Simulation summary

With HSE06 hybrid DFT, we obtain for MgScNO [P4/mmm] (at 12 GPa) a computed smallest direct gap of 1.923 eV. With EAM (force field), we obtain for TiAg3 [P63/mmc] a volume of 17.4 Å³ per atom. Calculations on TiVSi2 [Immm] with GGA-PBEsol (remark: without LO-TO splitting) yield a highest zone-center phonon frequency of 402 cm⁻¹. Calculations on indium monophosphide (InP) with WC yield a volume of 25.3 Å³ per atom. As measured, it has a volume of 25.41 Å³/atom (diffraction). Calculations on SnZnSe2 [R3m] with rVV10 (remark: doubtful) yield a mean electron effective mass of 0.23 electron masses. With PET-OMat-S (machine-learned potential), we obtain for ordered In0.4Al0.6P [R3m] a formation energy of -0.44 eV per atom. With GGA-PBEsol, we obtain for CdY2Ag [P4/mmm] (-1.2% biaxial strain in the (001) plane) (remark: doubtful: differences from other cells or methods may come from unequal k-meshes, smearings or other settings) a lowest optical phonon at the zone centre (negative if imaginary) of 82.63 cm⁻¹. Calculations on 4H hexagonal metallic silver (+2% biaxial strain in the (0001) plane) with r2SCAN meta-GGA (remark: without LO-TO splitting) yield a highest zone-center phonon frequency of 168 cm⁻¹. With DFT-LDA, we obtain for In5AlSb6 [P3m1] (remark: doubtful: it includes the strain energy of another functional's geometry) a formation energy of -0.10 eV per atom. Calculations on Zr2VMo [R-3m] with HSE06 hybrid DFT yield a computed band gap of 0.00 eV. With r2SCAN meta-GGA, we obtain for La3Y3InGa2Ge3 [C2] (+1.5% biaxial strain in the (001) plane) a lowest optical phonon at the zone centre (negative if imaginary) of 66.56 cm⁻¹. With r2SCAN+rVV10, we obtain for Mo3Zn [Pm-3n] (remark: doubtful: the average over energy may be far from the value at the Fermi level itself, and can even change the other way) a density of states within about 0.2 eV of the Fermi level of 0.609 states/eV per atom. Calculations on SrSnTe2 [R-3m] with DFT-LDA yield a hole mass (harmonic mean over directions) of 0.249 m_e. With LDA+U, we obtain for Sr2MnZnO2Se2 [Cm] a net magnetic moment of 0.00 μB per atom. Calculations on Nb2Pt [I4/mcm] (at 12 GPa) with WC yield a density of states within about 0.2 eV of the Fermi level of 0.949 states/eV per atom. Calculations on Zn4Cd2Te5Se [Cm] with HISS yield a hole mass (harmonic mean over directions) of 0.304 m_e and an energy of mixing from Cd6Te5Se and Zn6Te5Se in the Cm structure of 12.02 meV/atom. With r2SCAN+SOC, we obtain for SrPtSi2 [R-3m] (remark: doubtful: it includes the strain energy of another functional's geometry) a formation energy of -0.78 eV per atom. Calculations on Na2AgAs [Cmcm] with DSH yield a computed band gap of 1.38 eV. With MACE-MPA-0 (machine-learned potential), we obtain for TiPtAg [I4mm] a volume of 16.5 Å³ per atom. With WC, we obtain for Mn2FeAl [P4/mmm] a net magnetic moment of 1.32 μB per atom. Calculations on Ba2Bi2O2Se3 [C2/m] with r2SCAN meta-GGA yield a formation energy of -1.71 eV per atom. With r2SCAN meta-GGA, we obtain for NbPt2 [Immm] (+1.6% biaxial strain in the (001) plane) a volume of 16.1 Å³ per atom. As measured, unstrained NbPt2 (Immm) has a volume of 15.60 Å³/atom (diffraction). Calculations on WRh2Al [I4/mmm] with GGA-PBEsol yield a density of 12.28 g/cm³, a mean distance to the nearest neighbour of 2.683 Å, a lattice constant a of 3.925 Å, a lattice constant c of 7.316 Å and a mean distance from the W site to its 12 nearest neighbours of 2.713 Å. With GGA-PBEsol, we obtain for ordered Sr2PCl0.5Br0.5 [P2/m] (remark: doubtful) a hole mass (harmonic mean over directions) of 0.724 m_e.